r2SCAN gives the (103) face of B2Fe2Tm in I4/mmm, No. 139 a workfunction of 3.36 eV.

r2SCAN gives the (100) face of Au4CaSn12 in Im-3, No. 204 a surface energy per unit area of 0.59 J/m^2.

HSE06, as a correction to r²SCAN+rVV10 gives the (20-1) face of Bi2O2Sr2Te3 in C2/m, No. 12 a HSE06 ionisation potential (IP) of 4.70 eV and a depth of the HSE06 conduction band edge below the vacuum level at the most stable surface of 3.63 eV.

r2SCAN gives TlSc4Se3 in P63/mmc a contribution of {0001} to the surface area of the equilibrium crystal shape (ECS) of 2.3 %.

HSE06, as a correction to r²SCAN+rVV10 gives the (110) surface of Cu2In2Se3S in C2 a HSE06 ionisation potential (IP) of 5.68 eV and a depth of the HSE06 conduction band edge below the vacuum level at the most stable surface of 4.62 eV.

r2SCAN gives the (13-3) face of monoclinic Ga2Se3 a surface energy per unit area of 0.45 J/m^2.

r2SCAN gives Cd4SSe2Te in I-42m, No. 121 a heat of formation of -0.72 eV atom⁻¹.

learned potential, on a structure that it relaxed and DFT didn't predicts that the (10-14) face of NiP2W in P63/mmc, No. 194 has a CO adsorption energy E_ads by machine-learned force field (MLFF-optimised geometry, not re-optimised with DFT) of -1.26 eV.

the study of doping limits (r²SCAN, against HSE06's band edges) gives wurtzite-stannite CdCu2Se4Si an n-type doping limit below the conduction band minimum of 0.69 eV, an E_F − E_V at the p-type doping limit of 0.10 eV and a higher of the two doping limits, each measured into the gap from its band edge of 0.69 eV.

r2SCAN predicts that BeSe4Zn3 in P-43m, No. 215 has a volumetric mass density of 5.09 g/cm3, an E_hull (compound itself excluded from the hull) of 16 meV atom⁻¹ and a cohesive energy of 3.14 eV atom⁻¹.

r²SCAN+U gives Mn3O10Sr4 in Cmce, No. 64 a mean atomic volume of 12.6 Å³ per atom. As measured, it has a volume of 12.58 Å³/atom (293 K, diffraction).

r²SCAN+U gives GeNiO2 in P21, No. 4 a heat of formation of -1.15 eV atom⁻¹.

r2SCAN predicts that the neutral point defect Va_Pb in O6Pb2TiZr in I4mm, No. 107 (Pb-rich chemical potentials) has an E_form of 4.33 eV.

r2SCAN predicts that AuO4P in C2/c, No. 15 has a mean atomic volume of 14.1 Å³ per atom.

r²SCAN+rVV10 predicts that CaGa4Pt in Cmcm, No. 63 has a heat of formation of -0.62 eV atom⁻¹.

r²SCAN+rVV10 gives the (001) face of In3O2Y6 in I4/mmm, No. 139 a surface energy per unit area of 0.83 J/m^2.

r2SCAN gives SrZnSb2 in Pnma a volumetric mass density of 5.84 g/cm3, an E_hull (compound itself excluded from the hull) of -6 meV atom⁻¹, a cohesive energy of 2.78 eV atom⁻¹ and a DOS(E_F) of 0.05 per eV per atom.

r2SCAN predicts that Cu3Sc2Si in P63/mmc, No. 194 has a mean formation energy of a set of vacancies of 1.46 eV.

r2SCAN predicts that CrInO6Sr3 in R-3c, No. 167 has a modulus of rigidity of 69 GPa and a modulus of elasticity of 174 GPa.

r2SCAN predicts that CuPrSi in P63/mmc, No. 194 has a minimum site-exchange energy of two unlike atoms of 0.77 eV.

r²SCAN+U+rVV10 predicts that GdO8RbW2 in C2/c, No. 15 (remark: the magnetic order is undecided) has a largest atomic magnetic moment of 6.87 Bohr magnetons, a volume magnetization μ_0M of 0.00 T and a magnetic energy difference ΔE = E_other − E_FM (lowest-energy other order) of 0.0 meV per magnetic atom.

r2SCAN gives MnCo2Al8 in Cmmm a volumetric mass density of 3.60 g/cm3, an E_hull (compound itself excluded from the hull) of 176 meV atom⁻¹, a cohesive energy of 3.93 eV atom⁻¹ and a DOS(E_F) of 0.33 per eV per atom.

r²SCAN+rVV10 gives GaLiS2 in I-42d, No. 122 a volumetric mass density of 2.97 g/cm3 and a cohesive energy of 3.89 eV atom⁻¹. Measurements on GaLiS2 (Pna21) find a density of 2.94 g/cm³ (calculated X-ray density).

r2SCAN predicts that Ba2Rh3 in Cmce has a mean atomic volume of 24.4 Å³ per atom.

r2SCAN gives the (102) surface of LaSnO in P4/nmm a non-dissociative H2 adsorption energy with the r2SCAN functional of -0.15 eV.

r²SCAN+rVV10 predicts that FeSi2Tb2 in C2/m, No. 12 has a mean atomic volume of 19.4 Å³ per atom. Experiment gives FeSi2Tb2 (C2/m) a volume of 19.24 Å³/atom (diffraction).

r2SCAN gives CaSc2Au3 in P4/mmm a modulus of rigidity of 33 GPa and a modulus of elasticity of 87 GPa.

r2SCAN gives the (20-21) face of epsilon-NNb in P63/mmc, No. 194 a surface energy per unit area of 1.73 J/m^2.

r²SCAN+rVV10 gives Ta2Se3 in P21/m an elongation of the crystal's equilibrium form of 1.03, a flatness of the Wulff construction of 2.46, a Wulff area fraction of the main facet family of 55 %, an average surface energy γ_avg of the Wulff particle of 0.56 J/m^2, a nanoparticle formation energy (size 5 nm) of -0.758 eV atom⁻¹ and a sphericity of the Wulff shape of 0.75.

a hydrogen-like model (on r²SCAN's band mass) gives the point defect Zr_In in GaInN2 in I-42d, No. 122 (remark: a hydrogen-like estimate) a donor level below the CBM (HSE06) of 0.01 eV and a HSE06-calculated depth ΔE of the deepest defect level from the closer of E_c and E_v of 0.01 eV.

r²SCAN+rVV10 gives the (130) face of BiCdRbTe3 in Cmcm, No. 63 a surface energy per unit area of 0.33 J/m^2.

r2SCAN predicts that the point defect Mg_i in α-Al2O3 in R-3c, No. 167 has a single-atom magnesium binding energy in the host of -10.22 eV, a single-Mg insertion potential of -5.11 V, a relaxation volume of one Mg interstitial of 25.5 Å^3 and a change in total magnetic moment of the cell on adding one Mg atom of 0.00 Bohr magnetons.